Calculations on a sheet of Mo3SeS5 with HSE06@PBE yield a calculated band gap of 2.15 eV.

With LDA, we obtain for a (11-20)-oriented surface of ZnCu3 (R-3m, rhombohedral) (film thickness 3.8 Å) an average nearest-neighbor distance of 2.413 angstrom, an extent of the slab's atomic coordinates along the surface normal of 2.601 angstrom and a shortest interatomic contact of 2.328 angstrom.

Calculations on β-gallium monoselenide (P63/mmc, hexagonal) with SevenNet-l3i5+D3(BJ) (machine-learned potential) yield a ΔE_f of -0.56 eV atom⁻¹. When GaSe (phase not stated) is measured, the formation enthalpy is -35 kcal/mol, or -0.759 eV/atom (298 K, combustion calorimetry).

With PBE, we obtain for a (0 0 1)-oriented surface of CuCo (Pmmn, orthorhombic) (film thickness 5.0 Å) a magnetic moment of 0.77 μ_B/atom.

With PBE, we obtain for a (1 0 0)-oriented surface of AlFeF5 (Immm, orthorhombic) (film thickness 3.6 Å) an electron affinity of 4.80 eV.

Calculations on B20 NiSi (P213) with PBE yield an electronic density of states near the Fermi level (within about 0.2 eV) of 0.330 states/eV per atom.

Calculations on MoRu (P-6m2) (under +1.6% of biaxial strain in the (0001) plane) with PBE yield an electronic density of states near the Fermi level (within about 0.4 eV) of 0.991 states/eV per atom.

With MACE-MPA-0 (machine-learned potential), we obtain for ordered Zn0.5Cd0.5O (P-4m2, tetragonal) a Hill shear modulus of 26.69 GPa, an isotropic Young's modulus in the Voigt–Reuss–Hill (VRH) scheme of 74.02 GPa, an excess enthalpy over a mechanical mixture of F-43m CdO and F-43m ZnO of 17.43 meV per atom, a Hill-averaged Poisson ratio of 0.387, a polycrystalline longitudinal sound velocity of 4.907 km/s and a speed of sound (shear waves, polycrystal) of 2.109 km/s.

With LDA, we obtain for P_Ge in Si2CGe (P-4m2, tetragonal) (substitution level 1/8) (remark: doubtful: it includes the strain energy of another functional's geometry) a substitution energy E_sub of -0.56 eV.

With PBE, we obtain for a (1 0 0)-oriented surface of MgBe2Pb2S5 (C2/m, monoclinic) (film thickness 6.4 Å) an electron affinity of 4.59 eV.

With PBEsol, we obtain for ordered Mg0.5Zn0.5F2 (I41md, tetragonal) an atomic volume of 11.3 Å³ per atom.

Calculations on neutral V_Ca in cotunnite-type calcium difluoride (fluorine-rich, 24 atoms/cell) with PBEsol yield a formation energy of 1.54 eV.

Calculations on Hg6ScZr (P-6m2, hexagonal) with LDA yield a calculated band gap of 0.00 eV.

Calculations on P_As (4-fold site) in NiFeAs4 (R-3m, rhombohedral) (substitution level 1/16) with PET-OMat-S (machine-learned potential) yield a substitution energy E_sub of 0.03 eV.

Calculations on RhRu2 (C2/c, monoclinic) with PET-MAD-S 1.6 (machine-learned potential) yield an atomic volume of 13.6 Å³ per atom.

Calculations on Al4PAs3 (Pm) with MACE-MPA-0 (machine-learned potential) yield a Hill shear modulus of 34.66 GPa, an isotropic Young's modulus in the Voigt–Reuss–Hill (VRH) scheme of 91.71 GPa, a highest zone-center phonon frequency of the computed cell of 374.7 cm-1, a Hill-averaged Poisson ratio of 0.323, an estimated Vickers hardness (empirical correlation) of 5.234 GPa and a polycrystalline longitudinal sound velocity of 6.328 km/s.

With SevenNet-l3i5 (machine-learned potential), we obtain for L12 AuCu3 (Pm-3m) an atomic volume of 13.4 Å³ per atom. Measurements on it find a volume of 13.08 Å³/atom (diffraction).

With PBE0@PBE, we obtain for the (010) surface of Mg2ZnO3 (Immm) (6.4 Å film) a calculated band gap of 4.74 eV.

With PBE, we obtain for Co3Ir2 (C2/m, monoclinic) an electronic density of states near the Fermi level (within about 0.4 eV) of 1.275 states/eV per atom, a spin polarization ratio near the Fermi energy of -23.10 % and a largest local magnetic moment (spin contribution) of 1.775 Bohr magnetons.

Calculations on a neutral N vacancy (site 4 of 7) in Sc4In2AlN7 (R3m) (42-atom cell, from the pure elements) with PBEsol (remark: doubtful: it includes the strain energy of another functional's geometry) yield a formation energy of 4.53 eV.

Calculations on a (11-20)-oriented surface of AlCdTi4C2 (P-6m2, hexagonal) (film thickness 4.6 Å) with PBEsol yield an electronic density of states near the Fermi level (within about 0.2 eV) of 0.849 states/eV per atom.

Calculations on the (001) surface of rock-salt NaF (Fm-3m) (9.4 Å film) with HSE06@PBE yield an electron affinity of 0.96 eV.

With PBE, we obtain for Si_N in rocksalt indium mononitride (Fm-3m, cubic) (x_Si = 6.25%) (remark: doubtful) an electronic density of states near the Fermi level (within about 0.4 eV) of 0.193 states/eV per atom.

Calculations on Ag2Sb2Te3Se (I4/mmm, tetragonal) with PBEsol yield an electronic density of states near the Fermi level (within about 0.4 eV) of 0.392 states/eV per atom.